Volume: calculated and measured

C4H4CuN4O6 (Pmna)
- calculated, r²SCAN+rVV10: 10.24 Å³/atom
- expt.: 10.50 Å³/atom (100 K, diffraction)

TaPt3 (Pmmn)
- calculated, HSE06: 15.48 Å³/atom
- calculated, r2SCAN: 15.59 Å³/atom
- calculated, PBEsol: 15.37 Å³/atom
- expt.: 15.39 Å³/atom (diffraction)

BTe3O3F15 (P63/m)
- calculated, r²SCAN+rVV10: 13.73 Å³/atom
- calculated, r²SCAN+D3(BJ): 14.13 Å³/atom
- calculated, rVV10: 14.42 Å³/atom
- expt.: 15.40 Å³/atom (diffraction)

NiTi3S6 (R-3)
- calculated, PBEsol: 15.99 Å³/atom
- calculated, r2SCAN: 16.92 Å³/atom
- calculated, PBE: 16.98 Å³/atom
- expt.: 16.95 Å³/atom (diffraction)

C4H6N4O4 (R-3)
- calculated, PBEsol+D3: 8.423 Å³/atom
- calculated, HSE06+D3(BJ): 9.302 Å³/atom
- calculated, r²SCAN+D4: 8.991 Å³/atom
- expt.: 9.41 Å³/atom (293 K, diffraction)

CrF4 (C2/c)
- calculated, r²SCAN+U+rVV10: 11.68 Å³/atom
- calculated, r²SCAN+U: 12.52 Å³/atom
- expt.: 12.42 Å³/atom (diffraction)

C6H9ClN2 (P-1)
- calculated, r²SCAN+rVV10: 9.36 Å³/atom
- expt.: 10.30 Å³/atom (296 K, diffraction)

C10O10Mn2 (C2/c)
- calculated, rVV10: 14.86 Å³/atom
- calculated, r²SCAN+rVV10: 14.34 Å³/atom
- expt.: 15.26 Å³/atom (diffraction)